{"compound": "AgMgZn2", "space_group": "Cmmm", "method": "PBEsol+D3(BJ)", "computed E_gap [eV]": 0.0}
{"compound": "Ga2HgLaPd", "space_group": "I-4m2", "method": "DFT (PBEsol)", "ΔH_f [eV per atom]": -0.6}
{"compound": "LaNSbZn", "space_group": "R3m", "method": "BLYP", "density of states N(E) averaged over approximately E_F ± 0.2 eV [states/eV per atom]": 0.381, "Fermi velocity averaged over the Fermi surface [10⁵ m/s]": 5.172}
{"compound": "Mg2C3", "space_group": "C2/m", "method": "RPA@r2SCAN", "ΔH_f [eV per atom]": 0.1, "measured": "Mg2C3 (Pnnm): formation enthalpy = 79.5 kJ/mol (298 K)"}
{"compound": "zinc-blende GaP", "method": "DFT (r2SCAN)", "cell volume per atom [Å³ per atom]": 20, "measured": "volume = 20.24 Å³/atom (diffraction)"}
{"compound": "NbPd8Ti3", "space_group": "Immm", "method": "WC", "remark": "doubtful: it includes the strain energy of another functional's geometry", "mixing energy relative to NbPd2 and TiPd2 in the I4/mmm structure [meV/atom]": -7.112}
{"compound": "Ag5Cu3", "space_group": "P4/mmm", "system": "-1.5% [110] uniaxial strain", "method": "EAM (force field)", "remark": "without LO-TO splitting", "ω_max(Γ) [cm⁻¹]": 236}
{"compound": "AuCaCu", "space_group": "Imm2", "method": "hybrid DFT (HSE06)", "density of states N(E) averaged over approximately E_F ± 0.2 eV [states/eV per atom]": 0.317, "Hill-averaged shear modulus G_H [GPa]": 24.50, "VRH Young's modulus [GPa]": 64.93, "Poisson's ratio (Hill)": 0.325, "speed of sound (longitudinal, polycrystalline) [km s⁻¹]": 3.445, "transverse acoustic velocity v_T in polycrystalline form [km s⁻¹]": 1.754}
{"compound": "WC-type MoP", "method": "rVV10", "remark": "without LO-TO splitting", "ω_max(Γ) [cm⁻¹]": 388, "measured": "highest zone-centre phonon = 409 cm⁻¹ (single crystal, Raman at room temperature)"}
{"compound": "Sr4SeTeS2", "space_group": "Cmmm", "method": "hybrid DFT (HSE06)", "ΔH_f [eV per atom]": -2.2}
{"compound": "Ca3O8Ta2", "space_group": "C2/m", "system": "at the lattice parameters of Ca3V2O8", "method": "hybrid DFT (HSE06)", "computed E_gap [eV]": 5.8}
{"compound": "AlOTi2", "space_group": "P63/mmc", "method": "PBEsol+DMFT", "largest paramagnetic-state d-shell local moment at long times [μ_B]": 0.161, "highest instantaneous on-site magnetic moment of the d electrons [μ_B]": 1.604, "quasiparticle mass renormalisation": 1.249}
{"compound": "Al2As3Ga4P3", "space_group": "P-4m2", "system": "+1.5% [100] uniaxial strain", "method": "DFT (PBEsol)", "cell volume per atom [Å³ per atom]": 22}
{"compound": "Pb6S5Te", "space_group": "C2/m", "method": "DFT (PBEsol)", "remark": "without LO-TO splitting", "ω_max(Γ) [cm⁻¹]": 211}
{"compound": "SiTi2Zn", "space_group": "P4/mmm", "method": "rMS-RPBEl", "density of states N(E) averaged over approximately E_F ± 0.2 eV [states/eV per atom]": 0.637, "Fermi velocity averaged over the Fermi surface [10⁵ m/s]": 3.822}
{"compound": "Hf2InN", "space_group": "R-3m", "method": "HSE12s", "computed E_gap [eV]": 0.0}
{"compound": "AgGa4InS3Se4Te", "space_group": "Cm", "method": "hybrid DFT (HSE06)", "mean interatomic distance between sulfur and its 3 nearest neighbouring atoms [Å]": 2.416, "mean interatomic distance between tellurium and its 3 nearest neighbouring atoms [Å]": 2.696}
{"compound": "ordered GeSe0.5Te0.5", "space_group": "R3m", "method": "r2SCAN+rVV10", "remark": "doubtful: the gap is so narrow that the bands may be inverted", "CBM effective mass [m_e]": 0.22}
{"compound": "HfMo2O8", "space_group": "P-3m1", "method": "r2SCAN+D3(BJ)", "ΔH_f [eV per atom]": -2.5}
{"compound": "Na2Te4TiTl2", "space_group": "C222", "system": "at the lattice parameters of Cs2Na2TiTe4", "method": "PET-MAD-S 1.6 (machine-learned potential)", "remark": "without LO-TO splitting", "ω_max(Γ) [cm⁻¹]": 279}
{"compound": "Ba2ZrHfO6", "space_group": "P4/mmm", "method": "MACE-MPA-0 (machine-learned potential)", "cell volume per atom [Å³ per atom]": 15}
{"compound": "AtH2Na3", "space_group": "I4/mmm", "system": "(001) biaxial strain, ε = -1%", "method": "hybrid DFT (HSE06)", "computed E_gap [eV]": 4.3}
{"compound": "Ag8Au2InSb", "space_group": "C2/m", "method": "HSE12", "remark": "doubtful", "density of states N(E) averaged over approximately E_F ± 0.4 eV [states/eV per atom]": 0.201}
{"compound": "1T-PdTe2", "system": "-1% [11-20] uniaxial strain", "method": "DFT (r2SCAN)", "cell volume per atom [Å³ per atom]": 25, "measured": "unstrained PdTe2 (P-3m1): volume = 23.90 Å³/atom (113 K, diffraction)"}
{"compound": "Hf2MoN3", "space_group": "Immm", "method": "DFT (PBEsol)", "lowest optical-branch frequency at the BZ center (negative for an imaginary mode) [cm⁻¹]": -64.32}
{"compound": "Cs2H4Sr", "space_group": "I4/mmm", "method": "DFT (r2SCAN)", "lowest optical-branch frequency at the BZ center (negative for an imaginary mode) [cm⁻¹]": 42.34, "relative permittivity ε_r (electronic contribution, averaged over directions)": 2.913, "orientationally averaged refractive index in the long-wavelength limit": 1.707, "birefringence (n_e − n_o)": 0.000}
{"compound": "Cl2FOP", "space_group": "P21/c", "system": "at a pressure of 8 GPa", "method": "r2SCAN+D3(BJ)", "first-shell P bond distance (max.) [Å]": 1.526, "volume strain ε_V [%]": -25.74}
{"compound": "O6PtSrW", "space_group": "P312", "method": "DFT (PBEsol)", "K_0 [GPa]": 100}
{"compound": "CdCuInMgSe4", "space_group": "Cm", "method": "r2SCAN+rVV10", "cell volume per atom [Å³ per atom]": 26}
{"compound": "wurtzite AsB", "space_group": "P63mc", "system": "(10-10) biaxial strain, ε = +0.5%", "method": "hybrid DFT (HSE06)", "computed minimum direct energy gap [eV]": 2.971, "measured": "unstrained AsB (F-43m): smallest direct gap = 4.12 eV (298 K, ellipsometry)"}
{"compound": "O7Sc2Si2", "space_group": "P21/c", "method": "DFT (r2SCAN)", "mass per unit volume [g/cm3]": 3.421, "mean nearest-neighbor separation [Å]": 1.705, "lattice parameter a [Å]": 4.682, "length of lattice vector b [Å]": 10.18, "c [Å]": 5.292, "angle β between the conventional lattice vectors a and c [°]": 96.76, "measured": "O7Sc2Si2 (C2/m): density = 3.39 g/cm³"}
{"compound": "Mg4Se2Te3Zn", "space_group": "R3m", "method": "PET-OMat-S (machine-learned potential)", "ΔH_f [eV per atom]": -0.9}